Simulation summary

As measured, GaAl2N3 (alloy, P63mc) has a band gap of 4.87 eV (film, optical transmittance and reflectance). Within LDA, GaAl₂N₃ (P3m1, #156) is found to have a computed smallest direct gap of 3.180 eV.

When InN (Fm-3m) is measured, the bulk modulus is 170 GPa (rocksalt). Within PET-OMAD-S (machine-learned potential), rock salt indium nitride (Fm3̄m, #225) is found to have a bulk modulus of 172 GPa.

Within GGA-PBEsol, Si₃CO₈ (C2, #5) is found to have a density of 2.640 g/cm³, a mean distance to the nearest neighbour of 1.524 Å, a lattice constant a of 6.578 Å, a lattice constant b of 6.567 Å, a lattice constant c of 6.529 Å and a β of the conventional cell of 90.35 °.

WMoSe2Te2 (P-6m2) (+1.5% biaxial strain in the (0001) plane) was studied in rSCAN, where its computed smallest direct gap equals 0.218 eV.

Within PET-OMat-S (machine-learned potential), Pt₄AgPdSn₂ (R3m, #160) is found to have a formation energy of -0.23 eV/atom.

A sheet of VSnSe4 (-1% uniaxial strain in its plane, at right angles to a shortest lattice vector) was studied in GGA-PBEsol (remark: doubtful), where its magnetic moment equals 0.11 μB/atom.

LuCu2Li (Fm-3m) was studied in GGA-PBEsol, where its elastic constant C44 equals 1.67 GPa, its Poisson's ratio (Hill average) equals 0.478, its longitudinal speed of sound in a polycrystal equals 3.044 km/s, its transverse speed of sound in a polycrystal equals 0.622 km/s and its elastic Debye temperature equals 83.83 K.

WSTe (R3m, #160) was studied in HSE06@PBE, where its computed smallest direct gap equals 2.175 eV.

Within HSE06@PBE, alpha-LiAlO2 (R-3m) (-1% biaxial strain in the (0001) plane) is found to have a computed band gap of 8.31 eV.

In experiments on Te (P3221), the volume is 33.77 Å³/atom (diffraction). Within rVV10, Te (tellurium) (Pm3̄m, #221) (initial structure: C2/m) is found to have a volume of 33.9 Å³/atom.

Sn₂Si₃C₄Ge (R3m, #160) (at p = 3 GPa) was studied in rev-vdW-DF2, where its density of states within about 0.2 eV of the Fermi level equals 0.192 states/eV per atom.

SnSSe (P3m1) (-1.2% biaxial strain in the (0001) plane) was studied in rev-vdW-DF2, where its energy relative to the unstrained cell equals 2.905 meV/atom and its mean in-plane stress, positive in tension equals -1.564 GPa.

Within GGA-PBEsol, ZnGaAlO₄ (Imma, #74) (-2.4% biaxial strain parallel to (001)) is found to have a longest distance from Ga to its first shell of neighbours of 2.023 Å and a strain normal to the (001) plane of 2.713 %.

Mo₄SeTe₇ (Pm, #6) (ε_[100] = +1%, uniaxial) was studied in optB88-vdW, where its computed band gap equals 0.00 eV.

Within GGA-PBE, Pb2BiTaO6 (Pmm2) (remark: doubtful: it includes the strain energy of another functional's geometry) is found to have a formation energy of -1.71 eV/atom.

Within LDA, a sheet of SnSiS2Se2 (remark: doubtful: the gap is so narrow that the bands may be crossed or inverted) is found to have a computed band gap of 0.12 eV.